Computed values

LaSi in Cmcm, orthorhombic
functional: DFT-r2SCAN
remark: the magnetic order is undecided
largest atomic magnetic moment: 0.07 μB
μ_0M_s: 0.03 T
Fermi-level spin polarization magnitude: 0.0 %
ferromagnetic stabilization energy relative to the lowest competing magnetic order: 1 meV per magnetic atom

Ba3GeN in Pnma, orthorhombic
functional: DFT-r2SCAN
largest atomic magnetic moment: 0.35 μB
μ_0M_s: 0.07 T
Fermi-level spin polarization magnitude: 85 %
ferromagnetic stabilization energy relative to the lowest competing magnetic order: 5.4 meV per magnetic atom

PbSc2Li in I4/mmm, tetragonal
functional: DFT-r2SCAN
largest atomic magnetic moment: 0.61 μB
μ_0M_s: 0.00 T
Fermi-level spin polarization magnitude: 0.0 %
ferromagnetic stabilization energy relative to the lowest competing magnetic order: -23.3 meV per magnetic atom

Sr2Au2GeSi in P-6m2
functional: DFT-r2SCAN
largest atomic magnetic moment: 0.09 μB
μ_0M_s: 0.05 T
Fermi-level spin polarization magnitude: 54 %
ferromagnetic stabilization energy relative to the lowest competing magnetic order: 9.3 meV per magnetic atom

Zr2MgSc in P3m1, trigonal
functional: DFT-r2SCAN
largest atomic magnetic moment: 0.39 μB
μ_0M_s: 0.00 T
Fermi-level spin polarization magnitude: 0.0 %
ferromagnetic stabilization energy relative to the lowest competing magnetic order: -1 meV per magnetic atom

γ-LiFeO2 in I41/amd
functional: r²SCAN+U
largest atomic magnetic moment: 3.96 μB
μ_0M_s: 0.00 T
ferromagnetic stabilization energy relative to the lowest competing magnetic order: -176 meV per magnetic atom
measured: ordered moment = 4.5 μB (tetragonal, for Fe, 77 K)

Sc3B2 in P-6m2, hexagonal
functional: DFT-r2SCAN
remark: the magnetic order is undecided
largest atomic magnetic moment: 0.44 μB
μ_0M_s: 0.16 T
Fermi-level spin polarization magnitude: 2 %
ferromagnetic stabilization energy relative to the lowest competing magnetic order: 4 meV per magnetic atom

LiCrS2 in I41/amd
functional: DFT-r2SCAN
largest atomic magnetic moment: 2.74 μB
μ_0M_s: 0.00 T
ferromagnetic stabilization energy relative to the lowest competing magnetic order: -7 meV per magnetic atom
measured: LiCrS2 (P-3m1): ordered moment = 2.26 μB (powder, for Cr, neutron diffraction)

GaVMn2 in Fm-3m, cubic
functional: DFT-r2SCAN
largest atomic magnetic moment: 3.38 μB
μ_0M_s: 0.93 T
Fermi-level spin polarization magnitude: 5 %
measured: ordered moment = 1.28 μB (for Mn, with roughly 8% anti-site disorder, at 6 K, by neutron diffraction), saturation moment per atom = 0.45 μB (polycrystal, 5 K, SQUID VSM magnetisation)

CrCl3 in P6_3/mcm, hexagonal
functional: r²SCAN+rVV10
largest atomic magnetic moment: 2.63 μB
μ_0M_s: 0.00 T
ferromagnetic stabilization energy relative to the lowest competing magnetic order: -73 meV per magnetic atom
measured: CrCl3 (R-3): ordered moment = 2.86 μB (for Cr, at 5.5 K, by neutron diffraction, on a single crystal); CrCl3 (phase not stated): saturation magnetisation = 0.388 T (1.5 K)

NaSrFeF6 in P3
functional: r²SCAN+U
largest atomic magnetic moment: 4.09 μB
μ_0M_s: 0.00 T
ferromagnetic stabilization energy relative to the lowest competing magnetic order: -1 meV per magnetic atom

FeRuSi in P-3m1
functional: DFT-PBE
largest atomic magnetic moment: 2.91 μB
μ_0M_s: 0.68 T
Fermi-level spin polarization magnitude: 2 %
ferromagnetic stabilization energy relative to the lowest competing magnetic order: 10 meV per magnetic atom

Sn5Ru6Y3 in Immm, orthorhombic
functional: DFT-r2SCAN
largest atomic magnetic moment: 0.81 μB
μ_0M_s: 0.00 T
Fermi-level spin polarization magnitude: 0.0 %
ferromagnetic stabilization energy relative to the lowest competing magnetic order: -10 meV per magnetic atom

Ni3Gd2B6 in Cmmm, orthorhombic
functional: DFT-r2SCAN
largest atomic magnetic moment: 6.99 μB
μ_0M_s: 1.48 T
Fermi-level spin polarization magnitude: 31 %
ferromagnetic stabilization energy relative to the lowest competing magnetic order: 12 meV per magnetic atom

GaBeCo4Si2 in P4/mmm, tetragonal
functional: DFT-r2SCAN
largest atomic magnetic moment: 0.71 μB
μ_0M_s: 0.00 T
Fermi-level spin polarization magnitude: 0.0 %
ferromagnetic stabilization energy relative to the lowest competing magnetic order: -4.3 meV per magnetic atom

YLi9 in P4/nmm, tetragonal
functional: DFT-r2SCAN
remark: the magnetic order is undecided
largest atomic magnetic moment: 0.33 μB
μ_0M_s: 0.03 T
Fermi-level spin polarization magnitude: 4 %
ferromagnetic stabilization energy relative to the lowest competing magnetic order: 1 meV per magnetic atom

Ti2BaSe4 in P2/m, monoclinic
functional: DFT-PBEsol
remark: the magnetic order is undecided
largest atomic magnetic moment: 0.26 μB
μ_0M_s: 0.03 T
Fermi-level spin polarization magnitude: 28 %
ferromagnetic stabilization energy relative to the lowest competing magnetic order: 3 meV per magnetic atom

Heusler Co2TiAl in Fm-3m
functional: DFT-r2SCAN
largest atomic magnetic moment: 1.11 μB
μ_0M_s: 0.00 T
Fermi-level spin polarization magnitude: 0.0 %
ferromagnetic stabilization energy relative to the lowest competing magnetic order: -23 meV per magnetic atom
measured: ordered moment = 0.35 μB (for Co), saturation moment per atom = 0.1875 μB (5 K, SQUID magnetometry)

La2P in R-3m
functional: r²SCAN+rVV10
largest atomic magnetic moment: 0.05 μB
μ_0M_s: 0.06 T
Fermi-level spin polarization magnitude: 4 %

KLaMo2O6 in Fm-3m
functional: DFT-r2SCAN
largest atomic magnetic moment: 0.71 μB
μ_0M_s: 0.00 T
Fermi-level spin polarization magnitude: 0.0 %
ferromagnetic stabilization energy relative to the lowest competing magnetic order: -58 meV per magnetic atom

Fe3PdN in Pm-3m
functional: DFT-r2SCAN
largest atomic magnetic moment: 2.70 μB
μ_0M_s: 1.80 T
Fermi-level spin polarization magnitude: 80 %
ferromagnetic stabilization energy relative to the lowest competing magnetic order: 115 meV per magnetic atom

TaS2 in P6_3/mmc, hexagonal
functional: DFT-r2SCAN
remark: the magnetic order is undecided
largest atomic magnetic moment: 0.33 μB
μ_0M_s: 0.14 T
Fermi-level spin polarization magnitude: 55 %
ferromagnetic stabilization energy relative to the lowest competing magnetic order: 1.4 meV per magnetic atom

EuS2 in I4/mcm, tetragonal
functional: DFT-r2SCAN
remark: the magnetic order is undecided
largest atomic magnetic moment: 6.80 μB
μ_0M_s: 1.21 T
Fermi-level spin polarization magnitude: 100 %
ferromagnetic stabilization energy relative to the lowest competing magnetic order: 3 meV per magnetic atom

BeMo3Hf3As2 in P-62m, hexagonal
functional: DFT-r2SCAN
remark: the magnetic order is undecided
largest atomic magnetic moment: 0.07 μB
μ_0M_s: 0.03 T
Fermi-level spin polarization magnitude: 11 %
ferromagnetic stabilization energy relative to the lowest competing magnetic order: 0.0 meV per magnetic atom